KNaPo (P4/nmm, #129) | DFT-r2SCAN | median energy of optical transitions 4.719 eV
PbPd3 (Pm-3m, #221) | PET-MAD-S 1.6 (machine-learned potential) | formation energy from the elements -0.32 eV atom⁻¹; vs lab value: formation enthalpy -118 kJ/mol (give or take 0.032, by direct synthesis calorimetry)
As2CsNaZn2 (P4mm, #99) | PET-OMat-S (machine-learned potential) | volume 27.2 A^3/atom
L12 MnNi3 | DFT-HSE06 | calculated band-gap energy 0.00 eV; vs lab value: band gap 0 eV (ordered fcc, metallic, no gap)
Ag2BaSb2 (I4/mmm, #139) | SCAN | DOS within ~0.4 eV of E_F 0.361 states/eV per atom
Al4Co2Ni3Pt3 (Pc, #7), 2 + 2 superlattice | PET-OMat-S (machine-learned potential) | formation energy from the elements -0.47 eV atom⁻¹
CrW3 (Immm) | DFT-r2SCAN | calculated band-gap energy 0.00 eV
GaInK2S4 (C2, #5), 1 + 1 superlattice | DFT-r2SCAN | formation energy from the elements -1.11 eV atom⁻¹
GeNSr (P4/nmm, #129) | vdW-DF3-opt1 | formation energy from the elements -0.77 eV atom⁻¹
In2Ga2P2AsSb (C2), 3 + 3 superlattice | DFT-HSE06 | volume 25.5 A^3/atom
ClIO4PbSb2Sn (Amm2, #38), 1 + 1 superlattice | MACE-MPA-0 (machine-learned potential) | formation energy from the elements -1.33 eV atom⁻¹
HgIn4S2Se (P2/m, #10) | DFT-PBEsol | formation energy from the elements -0.34 eV atom⁻¹
Mg2Zn2S2SeTe (Pm), 2 + 2 superlattice | DD-RSH-CAM | calculated band-gap energy 2.56 eV
TiPtCuAu (I-4m2) | LAK | DOS within ~0.4 eV of E_F 0.577 states/eV per atom | spin polarisation of the electronic states near the Fermi level 24.92 % | maximum local spin moment 0.441 μ_B
Mn6O (P-31m, #162) | MACE-MPA-0 (machine-learned potential) | arithmetic mean of the Voigt and Reuss shear moduli 43.12 GPa | E_VRH 106.4 GPa | C11 102.5 GPa | C12 36.93 GPa | C13 46.35 GPa | C33 145.8 GPa
KNaCu2Te2 (P-3m1) | DFT-r2SCAN | volume 26.1 A^3/atom
Co4Si (I4/m, #87) | PET-OMat-S (machine-learned potential) | formation energy from the elements -0.22 eV atom⁻¹
Fe2MoTa4W (P4/mmm, #123), 1 + 1 superlattice | DFT (LDA) | K_0 259 GPa
LaCmBr3Cl3 (P-6, #174), 1 + 1 superlattice | DFT-r2SCAN (remark: doubtful) | directional harmonic mean hole mass ⟨1/m_h*⟩⁻¹ 1.985 mₑ
Cr3N (P6322) | DFT-PBEsol | volume 9.9 A^3/atom
CoSnZn (Amm2, #38) | MACE-MPA-0 (machine-learned potential) | formation energy from the elements -0.08 eV atom⁻¹
OY4 (C2/c, #15) | DFT-r2SCAN | formation energy from the elements -1.23 eV atom⁻¹
WBC (P2/c), 2 + 2 superlattice | r²SCAN+SOC | DOS within ~0.4 eV of E_F 0.320 states/eV per atom
CuNiRh8 (P4/mmm, #123), 1 + 1 superlattice | MACE-MPA-0 (machine-learned potential) | volume 13.7 A^3/atom